La$_{3}$Cu$_{2}$GaO$_{9}$ [P$\bar{3}$c1] | r2SCAN+U | formation energy: -2.5 eV per atom
LiAlSiS4 [I-4] | time-dependent LDA | main peak of electron energy loss by TDDFT: 18.9 eV
magnesium tungstate [C2] | r2SCANh | volume: 13 Å³ per atom [lab value: MgWO4 (P2/c): volume = 10.98 Å³/atom (diffraction)]
CoAl(BO$_{3}$)$_{2}$(21$\bar{1}$) slab [P2$_{1}$/c], no spin | r2SCAN | surface energy: 1.2 J/m²